Within r²SCAN+D3(BJ), SbAs3Se6 [#11] is found to have an energy of formation of -0.15 eV per atom.
Ti2NbGe2 [P4/mbm] was studied in HLE17, where its density of states within about 0.2 eV of the Fermi level equals 0.619 states/eV per atom.
Within DFT (PBEsol), Ca2ZrPdO6 [Fm-3m] (remark: doubtful) is found to have a mean electron mass of 0.38 electron masses.
Within AM05, FeSi5 [#140] ((001)-plane biaxial strain: -3%) is found to have a density of states within about 0.4 eV of the Fermi level of 0.489 states/eV per atom.
Experiment gives unstrained In2Te3 (α, F-43m) a band gap of 1.1 eV (298 K). diindium tritelluride [#36] ((001)-plane biaxial strain: +0.5%) was studied in BEEF-vdW, where its theoretical band gap equals 0.17 eV.
Within r²SCAN+D3(BJ), Ti3S4SeTe [P3m1] is found to have a volume of 20.7 Å³ per atom.
CuGa2PS2 [#119] was studied in PET-MAD-S 1.6 (machine-learned potential), where its elastic constant C44 equals 50.30 GPa, its Poisson's ratio (Hill average) equals 0.288, its longitudinal speed of sound in a polycrystal equals 5.445 km/s, its transverse speed of sound in a polycrystal equals 2.970 km/s and its elastic Debye temperature equals 368.2 K.
CuMn2InS4 [I-42m] was studied in DFT-LDA, where its net moment equals 0.00 μB per atom.
Within HSE06 hybrid DFT, MoW2Se3Te3 [#156] is found to have a density of states within about 0.2 eV of the Fermi level of 0.223 states/eV per atom.
When C (Fd-3m) is measured, the volume is 5.67 Å³/atom (303 K, diffraction). Within PET-MAD-S 1.6 (machine-learned potential), C [Ia-3] is found to have a volume of 5.6 Å³ per atom.
EuNiGa6 [#123] was studied in HSE06 hybrid DFT (remark: without LO-TO splitting), where its top optical phonon equals 263 cm⁻¹.
Within r²SCAN+rVV10, zirconium(IV) molybdate [#164] (uniaxial [11-20] strain of -2%) (remark: doubtful) is found to have a hole mass (harmonic mean over directions) of 3.480 m_e.